Simulation summary

Q: What does DFT-PBEsol give for ordered SrZr0.5Ti0.5O3 (space group No. 123)?
A: The cell volume per atom is 13.0 Å^3/atom.

Task: estimate the PET-OMat-S (machine-learned potential) result for Mn2FeCoPd2Ni10 (space group I4/mmm).
Answer: cell volume per atom 11.8 Å^3/atom

Task: estimate the DFT-PBEsol result for Al2As5B3 (space group No. 8).
Answer: cell volume per atom 17.0 Å^3/atom

Q: What does vdW-DF-C09 give for ordered Al0.25In0.25Ga0.5As (space group No. 111)?
A: The cell volume per atom is 24.5 Å^3/atom.

Q: What does DFT-PBE give for vacancy-ordered double perovskite rubidium hafnium chloride?
A: The cell volume per atom is 31.4 Å^3/atom.

Q: What does r2SCAN+D4 give for w-boron nitride?
A: The cell volume per atom is 5.9 Å^3/atom.
When BN (F-43m) is measured, the volume is 5.91 Å³/atom (diffraction).

Q: What does PET-MAD-S 1.6 (machine-learned potential) give for C3GeSn4 (space group No. 160)?
A: The cell volume per atom is 18.6 Å^3/atom.

Task: estimate the rev-vdW-DF2 result for Se4SnV (space group No. 10).
Answer: cell volume per atom 23.1 Å^3/atom

Task: estimate the DFT-PBE result for cubic SrF2 (space group Fm-3m).
Answer: cell volume per atom 16.8 Å^3/atom
Experiment gives it a volume of 15.54 Å³/atom (diffraction).

Q: What does DFT-PBE give for lead metaantimonate (space group No. 162)?
A: The cell volume per atom is 15.3 Å^3/atom.
As measured, it has a volume of 14.54 Å³/atom (diffraction).

Q: What does DFT-PBEsol give for Cd2MgO6Zn3 (space group No. 8)?
A: The cell volume per atom is 13.2 Å^3/atom.

Q: What does DFT-PBEsol give for AlBP2 (space group No. 26)?
A: The cell volume per atom is 15.7 Å^3/atom.

Task: estimate the GFN1-xTB (tight binding) result for Nb2Mo2Se5S (space group Pm).
Answer: cell volume per atom 18.8 Å^3/atom

Task: estimate the rev-vdW-DF2 result for WMoSeTe3 (space group Imm2).
Answer: cell volume per atom 24.2 Å^3/atom

Task: estimate the DFT-PBEsol result for ordered W0.5Mo0.5 (space group No. 10).
Answer: cell volume per atom 15.5 Å^3/atom

Task: estimate the DFT-PBEsol result for Ba2O9SnSrZr2 (space group No. 65).
Answer: cell volume per atom 14.3 Å^3/atom

Task: estimate the DFT-PBEsol result for Rb2Cu2Cl3Br3 (space group Cm).
Answer: cell volume per atom 25.7 Å^3/atom

Task: estimate the DFT-PBEsol result for GaPb2Sn2 (space group No. 13).
Answer: cell volume per atom 27.1 Å^3/atom

Task: estimate the DFT (r2SCAN) result for ordered Sc0.75In0.25N (space group No. 47).
Answer: cell volume per atom 11.7 Å^3/atom

Q: What does RPBE give for diamond-cubic germanium (space group No. 227)?
A: The cell volume per atom is 24.5 Å^3/atom.
Experiment gives it a volume of 22.63 Å³/atom (diffraction).

Q: What does PET-MAD-S 1.6 (machine-learned potential) give for B20 NiSi (space group P213)?
A: The cell volume per atom is 11.2 Å^3/atom.
Experiment gives NiSi (Pnma) a volume of 12.09 Å³/atom (diffraction).

Task: estimate the PET-MAD-S 1.6 (machine-learned potential) result for CdHgZnTe3 (space group P1).
Answer: cell volume per atom 32.9 Å^3/atom

Task: estimate the MACE-MPA-0 (machine-learned potential) result for Li4SrN2 (space group I41/amd).
Answer: cell volume per atom 13.9 Å^3/atom

Q: What does DFT-PBEsol give for LaNi4Pt (space group No. 65)?
A: The cell volume per atom is 14.7 Å^3/atom.

Task: estimate the r2SCAN+D3(BJ) result for HfPt2S2Se3Te (space group No. 8).
Answer: cell volume per atom 22.8 Å^3/atom

Q: What does PBE+D3(BJ) give for HfSe6TaZr (space group No. 8)?
A: The cell volume per atom is 23.0 Å^3/atom.

Task: estimate the MACE-MPA-0 (machine-learned potential) result for As3GaIn2 (space group No. 156).
Answer: cell volume per atom 27.8 Å^3/atom

Task: estimate the DFT-PBE result for BaPb (space group No. 11).
Answer: cell volume per atom 42.4 Å^3/atom

Q: What does DFT-PBEsol give for B2InMn2 (space group No. 65)?
A: The cell volume per atom is 10.2 Å^3/atom.

Q: What does DFT-PBEsol give for Pb4HfZrSn2O12 (space group Amm2)?
A: The cell volume per atom is 14.0 Å^3/atom.

Q: What does PET-MAD-S 1.6 (machine-learned potential) give for GeO4Ti (space group No. 186)?
A: The cell volume per atom is 22.5 Å^3/atom.

Task: estimate the PET-MAD-S 1.6 (machine-learned potential) result for In2S4SbTl (space group No. 121).
Answer: cell volume per atom 27.9 Å^3/atom